Task: estimate the r²SCAN result for In3Al5P6Sb2 in R3m (remark: doubtful).
Answer: average κ_L at 300 K 14.55 W/mK, lattice thermal conductivity perpendicular to the c axis at 300 K 19.21 W/mK, κ_L along the c axis at 300 K 5.209 W/mK and average lattice thermal conductivity of the isotopically pure crystal at 300 K 14.61 W/mK

Task: estimate the r²SCAN result for MgZn2O3 in I4/mmm (at 6 GPa).
Answer: average κ_L at 300 K 20.04 W/mK, lattice thermal conductivity perpendicular to the c axis at 300 K 21.93 W/mK and average lattice thermal conductivity of the isotopically pure crystal at 300 K 20.46 W/mK

Q: What does PET-OMat-S (machine-learned potential) give for Al4AsSb3 in Amm2 (pressurized to 2 GPa)?
A: The average κ_L at 300 K is 28.09 W/mK and the average lattice thermal conductivity of the isotopically pure crystal at 300 K is 28.60 W/mK.

Task: estimate the PET-OMAD-S (machine-learned potential) result for ReAlSi in P4/nmm.
Answer: average κ_L at 300 K 18.15 W/mK, lattice thermal conductivity perpendicular to the c axis at 300 K 20.42 W/mK, κ_L along the c axis at 300 K 13.60 W/mK and average lattice thermal conductivity of the isotopically pure crystal at 300 K 18.32 W/mK

Q: What does PET-OMAD-S+D3(BJ) (machine-learned potential) give for wurtzite boron phosphide (under uniaxial strain of +0.8% in the [0001] direction)?
A: The average κ_L at 300 K is 462.3 W/mK, the lattice thermal conductivity perpendicular to the c axis at 300 K is 499.6 W/mK, the κ_L along the c axis at 300 K is 387.9 W/mK and the average lattice thermal conductivity of the isotopically pure crystal at 300 K is 506.9 W/mK.
In the lab, unstrained BP (cubic, F-43m) shows a thermal conductivity of 500 W/(m K) (298 K). In the lab, unstrained BP (zincblende, F-43m) shows a thermal conductivity of 4.6 W/(cm K).

Q: What does r²SCAN give for Mg3BeO4 in P63mc?
A: The average κ_L at 300 K is 31.39 W/mK, the lattice thermal conductivity perpendicular to the c axis at 300 K is 28.43 W/mK, the κ_L along the c axis at 300 K is 37.30 W/mK and the average lattice thermal conductivity of the isotopically pure crystal at 300 K is 32.40 W/mK.

Q: What does r²SCAN give for Zn2SeTe in I-42d?
A: The average κ_L at 300 K is 10.83 W/mK, the lattice thermal conductivity perpendicular to the c axis at 300 K is 10.85 W/mK, the κ_L along the c axis at 300 K is 10.79 W/mK and the average lattice thermal conductivity of the isotopically pure crystal at 300 K is 11.28 W/mK.

Q: What does PET-OMat-S (machine-learned potential) give for SnGeSeTe in R3m (pressurized to 1.5 GPa)?
A: The average κ_L at 300 K is 2.091 W/mK, the lattice thermal conductivity perpendicular to the c axis at 300 K is 2.205 W/mK, the κ_L along the c axis at 300 K is 1.864 W/mK and the average lattice thermal conductivity of the isotopically pure crystal at 300 K is 2.117 W/mK.

Task: estimate the PET-OMat-S (machine-learned potential) result for Sc2ZnO4 in R3m (pressurized to 12 GPa).
Answer: average κ_L at 300 K 6.026 W/mK, lattice thermal conductivity perpendicular to the c axis at 300 K 7.252 W/mK, κ_L along the c axis at 300 K 3.574 W/mK and average lattice thermal conductivity of the isotopically pure crystal at 300 K 6.102 W/mK

Task: estimate the PET-MAD-S 1.6+D3(BJ) (machine-learned potential) result for platinum disulfide in P6_3mc.
Answer: average κ_L at 300 K 130.1 W/mK, lattice thermal conductivity perpendicular to the c axis at 300 K 192.3 W/mK, κ_L along the c axis at 300 K 5.655 W/mK and average lattice thermal conductivity of the isotopically pure crystal at 300 K 139.2 W/mK
When PtS2 (P-3m1) is measured, the thermal conductivity is 85.6 W/(m K) (film, 4 nm, in the basal plane, 295 K, optothermal Raman).

Task: estimate the r²SCAN result for NaLaTe2 in P-3m1.
Answer: average κ_L at 300 K 1.589 W/mK, lattice thermal conductivity perpendicular to the c axis at 300 K 2.006 W/mK, κ_L along the c axis at 300 K 0.755 W/mK and average lattice thermal conductivity of the isotopically pure crystal at 300 K 1.598 W/mK

Task: estimate the PET-OMat-S (machine-learned potential) result for GaAlO3 in R-3.
Answer: average κ_L at 300 K 12.35 W/mK, lattice thermal conductivity perpendicular to the c axis at 300 K 11.81 W/mK, κ_L along the c axis at 300 K 13.44 W/mK and average lattice thermal conductivity of the isotopically pure crystal at 300 K 12.44 W/mK

Q: What does PET-OMAD-S (machine-learned potential) give for lithium peroxide in P-62m (under uniaxial strain of +1% in the [1-100] direction)?
A: The average κ_L at 300 K is 5.942 W/mK, the lattice thermal conductivity perpendicular to the c axis at 300 K is 4.827 W/mK, the κ_L along the c axis at 300 K is 8.172 W/mK and the average lattice thermal conductivity of the isotopically pure crystal at 300 K is 5.962 W/mK.

Q: What does r²SCAN give for magnesium oxide in P4_2/mnm?
A: The average κ_L at 300 K is 81.74 W/mK, the lattice thermal conductivity perpendicular to the c axis at 300 K is 73.36 W/mK, the κ_L along the c axis at 300 K is 98.48 W/mK and the average lattice thermal conductivity of the isotopically pure crystal at 300 K is 89.17 W/mK.
Experimentally, MgO (Fm-3m) has a thermal conductivity of 42 W/(m K) (298 K) and a thermal conductivity of 36 W/(m K) (filler material). Experimentally, MgO (cubic, Fm-3m) has a thermal conductivity of 36 W/(m K).

Q: What does PET-MAD-S 1.6+D3(BJ) (machine-learned potential) give for gray selenium?
A: The average κ_L at 300 K is 1.498 W/mK, the lattice thermal conductivity perpendicular to the c axis at 300 K is 0.555 W/mK, the κ_L along the c axis at 300 K is 3.385 W/mK and the average lattice thermal conductivity of the isotopically pure crystal at 300 K is 1.518 W/mK.
Experiment gives Se (P3121) a thermal conductivity of 2.04 W/(m K) (300 K), a thermal conductivity of 1.31 W/(m K) (gray (trigonal), in the basal plane, 298 K) and a thermal conductivity of 4.52 W/(m K) (gray, along c, 300 K).

Q: What does PET-OMat-S (machine-learned potential) give for MgZrN2 in R-3m?
A: The average κ_L at 300 K is 14.30 W/mK, the lattice thermal conductivity perpendicular to the c axis at 300 K is 16.45 W/mK, the κ_L along the c axis at 300 K is 10.01 W/mK and the average lattice thermal conductivity of the isotopically pure crystal at 300 K is 14.73 W/mK.

Task: estimate the PET-OMAD-S (machine-learned potential) result for BaFBr in P-6m2.
Answer: average κ_L at 300 K 2.457 W/mK, lattice thermal conductivity perpendicular to the c axis at 300 K 2.767 W/mK, κ_L along the c axis at 300 K 1.835 W/mK and average lattice thermal conductivity of the isotopically pure crystal at 300 K 2.471 W/mK

Q: What does PBEsol give for zinc-blende aluminum arsenide in F-43m?
A: The average κ_L at 300 K is 75.12 W/mK and the average lattice thermal conductivity of the isotopically pure crystal at 300 K is 75.12 W/mK.
As measured, it has a thermal conductivity of 0.91 W/(cm K).

Q: What does r²SCAN give for In4PN3 in P-43m?
A: The average κ_L at 300 K is 34.39 W/mK and the average lattice thermal conductivity of the isotopically pure crystal at 300 K is 34.52 W/mK.

Q: What does PET-OMat-S (machine-learned potential) give for silicon carbide in Imm2 ((100) in-plane biaxial strain of -0.8%)?
A: The average κ_L at 300 K is 233.0 W/mK and the average lattice thermal conductivity of the isotopically pure crystal at 300 K is 252.4 W/mK.
Measurements on unstrained SiC (α, P63mc) find a thermal conductivity of 490 W/(m K) (300 K).

Task: estimate the PET-MAD-S 1.6 (machine-learned potential) result for lithium metasilicate in Cmc2_1.
Answer: average κ_L at 300 K 12.85 W/mK and average lattice thermal conductivity of the isotopically pure crystal at 300 K 13.03 W/mK

Task: estimate the r²SCAN result for delafossite YCuO2 in R-3m ([11-20], [1-100] shear strain component = +4.5%) (remark: doubtful: differences from other cells or methods may come from unequal k-meshes, smearings or other settings).
Answer: average κ_L at 300 K 19.83 W/mK, lattice thermal conductivity perpendicular to the c axis at 300 K 18.08 W/mK, κ_L along the c axis at 300 K 23.33 W/mK and average lattice thermal conductivity of the isotopically pure crystal at 300 K 20.15 W/mK

Q: What does PBEsol give for Cd3HgSeTe3 in R3m (remark: doubtful)?
A: The average κ_L at 300 K is 1.845 W/mK, the lattice thermal conductivity perpendicular to the c axis at 300 K is 2.107 W/mK, the κ_L along the c axis at 300 K is 1.321 W/mK and the average lattice thermal conductivity of the isotopically pure crystal at 300 K is 1.858 W/mK.

Q: What does r²SCAN give for wurtzite GaSb in P63mc (remark: doubtful)?
A: The average κ_L at 300 K is 30.01 W/mK, the κ_L along the c axis at 300 K is 27.51 W/mK and the average lattice thermal conductivity of the isotopically pure crystal at 300 K is 30.65 W/mK.
In the lab, GaSb (F-43m) shows a thermal conductivity of 36 W/(m K) (1.5e+17 carriers per cm³, 300 K, p-type) and a thermal conductivity of 32 W/(m K).